Task: estimate the GW (G₀W₀@PBEsol) result for rock-salt NaBr.
Answer: theoretical band gap 6.68 eV
Experimentally, it has a band gap of 7.5 eV (NaCl structure, approximate value).

Task: estimate the HSE06 result for Mg3TaNb2Pt6 [No. 65].
Answer: theoretical band gap 0.00 eV

Q: What does HSE06 give for Al3NSb2 [I-4m2]?
A: The theoretical band gap is 0.00 eV.

Q: What does HSE06 give for Mo2Nb2CN3 [No. 25] (fixed Ta2Nb2CN3 cell)?
A: The theoretical band gap is 0.00 eV.

Task: estimate the optB88-vdW result for PtIn2 [No. 140].
Answer: theoretical band gap 0.00 eV

Q: What does HSE06 give for Ti5Mo [No. 164]?
A: The theoretical band gap is 0.00 eV.

Task: estimate the GW (G₀W₀@HSE06) result for Al4S2TeSe3 [No. 1].
Answer: theoretical band gap 3.80 eV

Task: estimate the HSE06+D3(BJ) result for 2H-WSe2 [P63/mmc] (-2% uniaxial strain along [0001]).
Answer: theoretical band gap 1.38 eV
In the lab, unstrained WSe2 (2H, P63/mmc) shows a band gap of 1.3 eV (time-resolved ARPES).

Q: What does HSE06 give for gurimite (Ba3V2O8)?
A: The theoretical band gap is 5.49 eV.
Measurements on it find a band gap of 3.8 eV (powder, diffuse reflectance).

Task: estimate the HSE06 result for HfAg2In [No. 225].
Answer: theoretical band gap 0.00 eV

Q: What does HSE06 give for Ca2CuO3 [No. 71] (uniaxially strained by +1% along [001])?
A: The theoretical band gap is 0.00 eV.
As measured, unstrained Ca2CuO3 (Immm) has a band gap of 1.7 eV (electron spectroscopy).

Q: What does PBEsol give for AgSbSe2 [Pnma]?
A: The theoretical band gap is 0.88 eV.
In experiments on AgSbSe2 (Fm-3m), the band gap is 0.58 eV (298 K).

Q: What does PBEsol give for ordered Zr0.5Hf0.5Ru [No. 123]?
A: The theoretical band gap is 0.00 eV.

Task: estimate the HSE06 result for SrGaAs [P3m1] (on the lattice of SrGaSb).
Answer: theoretical band gap 0.80 eV

Q: What does HSE06 give for TaB [Cmcm] (+1.5% uniaxial strain along [001])?
A: The theoretical band gap is 0.00 eV.
When unstrained TaB (Cmcm) is measured, the band gap is 0 eV (a metal, no gap).

Task: estimate the HSE06 result for YZrNi4Al2 [P-6m2] (on the lattice of ScZrNi4Al2).
Answer: theoretical band gap 0.00 eV

Task: estimate the revPBE0+SOC result for Cd4Zn3Te7 [No. 160].
Answer: theoretical band gap 2.06 eV

Q: What does r²SCAN give for CsPN2 [No. 227]?
A: The theoretical band gap is 3.08 eV.

Q: What does HSE06 give for ScSbO4 [Cmmm] (+1.6% uniaxial strain along [010], other dimensions held)?
A: The theoretical band gap is 3.36 eV.

Task: estimate the r2SCAN+D3(BJ) result for As4Se3 [No. 166] (uniaxially strained by +0.75% along [1-100]).
Answer: theoretical band gap 0.00 eV

Task: estimate the HSE06+D3(BJ) result for ZrTiSnTe6 [No. 156].
Answer: theoretical band gap 0.00 eV

Q: What does DD-r2SCANH give for Li2CdSiSe2STe [No. 8] ((001) biaxial strain, ε = +1.6%)?
A: The theoretical band gap is 2.91 eV.

Task: estimate the HSE12s result for MgAl2O4 spinel [No. 227] (uniaxially strained by +1.6% along [110]).
Answer: theoretical band gap 7.45 eV

Task: estimate the LDA result for KLaSe2 [No. 194].
Answer: theoretical band gap 2.01 eV

Q: What does HSE06 give for Ga2Se3 [I41md]?
A: The theoretical band gap is 2.76 eV.
As measured, Ga2Se3 (phase not stated) has a band gap of 2.0 eV.

Task: estimate the PBEsol result for NaScPb2O6 [No. 146] ((10-10) biaxial strain, ε = +0.5%).
Answer: theoretical band gap 0.98 eV

Task: estimate the evGW0@PBEsol result for Na2HgSiS3Se [Cm] (on the lattice of Ag2HgSiS3Se).
Answer: theoretical band gap 2.57 eV

Q: What does EV93 give for Mn2CdHgS3Se [No. 6] (fixed Zn2CdHgS3Se cell)?
A: The theoretical band gap is 0.72 eV.

Task: estimate the OFR2 result for Pb2C [No. 119].
Answer: theoretical band gap 0.00 eV

Task: estimate the WC result for MgO [P42/mnm].
Answer: theoretical band gap 3.40 eV
Experimentally, MgO (rock-salt, Fm-3m) has a band gap of 8.0 eV (approximate value).

Q: What does HISS give for Zr2HfN [Immm]?
A: The theoretical band gap is 0.00 eV.

Q: What does DD-r2SCANH give for KN3 [P4/mmm]?
A: The theoretical band gap is 7.13 eV.